Nb3Pd in Pm-3n | LDA | bulk modulus: 214 GPa
NiAs-type BaO in P63/mmc, +1.2% uniaxial strain along [1-100] | PET-OMat-S (machine-learned potential) | lowest optical phonon at the zone centre (negative if imaginary): 77.11 cm⁻¹
ordered Ga0.5Al1.5AsBi in Cm | PBEsol | formation energy: -0.10 eV per atom
TlCdRhCl6 in P312, -1% biaxial strain in the (10-10) plane | SCAN+rVV10 | volume: 27.2 Å³ per atom
SrNi2As2 in I4/mmm, ε_biax = +1.5% in the (100) plane | HSE06 | density of states within about 0.2 eV of the Fermi level: 0.366 states/eV per atom | energy relative to the unstrained cell: 3.959 meV/atom | mean in-plane stress, positive in tension: 2.340 GPa
Mg3Sb2O8 in R-3m | r2SCANh | calculated band gap: 2.98 eV
RbAsS2 in Cc | SevenNet-0 (machine-learned potential) | volume: 34.9 Å³ per atom
LuCuSi in P6_3mc | HSE06 | volume: 17.5 Å³ per atom; vs experiment: LuCuSi (P63/mmc): volume 17.33 Å³/atom (diffraction)